Calculated properties

[PBE] SiGe (space group C2/m, monoclinic), biaxial ε∥ = -0.75%, (100) plane: first-shell Si bond distance (max.) = 2.438 Å, εzz (z normal to the (100) plane) = 0.356 %
[PBEsol] delafossite AgInO2 (space group R-3m): elastic stiffness coefficient c33 = 316.9 GPa, elastic stiffness coefficient c44 = 11.56 GPa
[PBE] AgCu2Sn (space group F-43m, cubic): electronic density of states near the Fermi level (within about 0.2 eV) = 0.227 states/eV per atom, mean Fermi speed = 11.63 10⁵ m/s
[PBEsol] TaNb4N5 (space group P-6m2), +0.5% biaxial strain in the (0001) plane: mean atomic volume = 10.7 Å3/atom
[LDA] Hf2CN (space group C2/m), on the lattice of Nb2CN: electronic density of states near the Fermi level (within about 0.2 eV) = 0.208 states/eV per atom
[PBE0] ErNbO4 (erbium niobate) (space group Cmmm, orthorhombic): largest single-site spin moment (m_max) = 2.953 Bohr magnetons
[PBE] GeSi2 (space group I-4m2, tetragonal), +1% [001] uniaxial strain: lattice constant a = 3.919 Å, c = 16.80 Å, mass per unit volume = 3.315 g/cm^3, average distance from each atom to its closest neighbor = 2.401 Å, smallest first-neighbour distance of silicon = 2.384 Å, first-shell Si bond distance (max.) = 2.423 Å
[PBE] TaC (tantalum carbide) (space group P3m1, trigonal): mean atomic volume = 14.1 Å3/atom [experiment: TaC (Fm-3m): volume 11.04 Å³/atom (diffraction)]
[WC] IrNiSi2 (space group Pmn21, orthorhombic) (remark: doubtful: it includes the strain energy of another functional's geometry): formation energy = -0.66 eV/atom
[PBE] Be2YN2Cl (space group P-6m2, hexagonal): mean atomic volume = 11.9 Å3/atom
[LDA (VWN)] YAlN2 (space group P4/mmm, tetragonal): hole conductivity effective mass (directional harmonic mean) = 0.190 m0
[PET-OMat-S (machine-learned potential)] Ge2Si3 (space group R3m, rhombohedral): mean atomic volume = 21.6 Å3/atom
[PBEsol] TiSn3S8 (space group R-3m), -1% uniaxial strain along [1-100]: strain-induced change in total energy = 0.482 meV/atom, stress along the uniaxial loading direction (positive for tension) = -0.605 GPa
[r2SCAN] W4Ti3 (space group I4mm, tetragonal) (remark: doubtful: it includes the strain energy of another functional's geometry): formation energy = 0.23 eV/atom
[PET-OMat-S (machine-learned potential)] HfTiS4 (space group I-4m2), +0.5% biaxial strain in the (100) plane: strain-induced change in total energy = 0.385 meV/atom, mean in-plane normal stress in the tension-positive convention = 0.551 GPa
[PBE] TaNbP2 (space group P-6): electronic density of states near the Fermi level (within about 0.4 eV) = 0.394 states/eV per atom